First-principles data

ZrTi5N6 in P-3m1, no. 164 / MN15-L / calculated band-gap energy: 0.0 eV
Pb4SnS5 in I4/mmm, no. 139 / LDA / calculated band-gap energy: 0.0 eV; vs experiment: Pb0.8Sn0.2S (alloy, Pnma): band gap 1.22 eV (295 K, diffuse reflectance)
Ruddlesden-Popper Sr2TiO4 in I4/mmm, +3% shear strain between [100] and [001] / HISS / calculated band-gap energy: 4.2 eV; vs experiment: unstrained Sr2TiO4 (I4/mmm): band gap 3.5 eV (powder, UV-Vis against BaSO4)
ScAsO4 in Cmmm, no. 65 / GGA-PBEsol / calculated band-gap energy: 0.9 eV
MgSbS2Br in C2/m, no. 12 / r²SCAN / calculated band-gap energy: 2.2 eV
LuZr3 in Pmm2, no. 25 / HSE / calculated band-gap energy: 0.0 eV
Cd2ZnSe3 in I-4m2, no. 119 / HSE / calculated band-gap energy: 1.7 eV; vs experiment: Cd2ZnSe3 (alloy, P63mc): band gap 1.99 eV (295 K, photoluminescence)
BaPbCdO2Br2 in Cm / TASK / calculated band-gap energy: 4.1 eV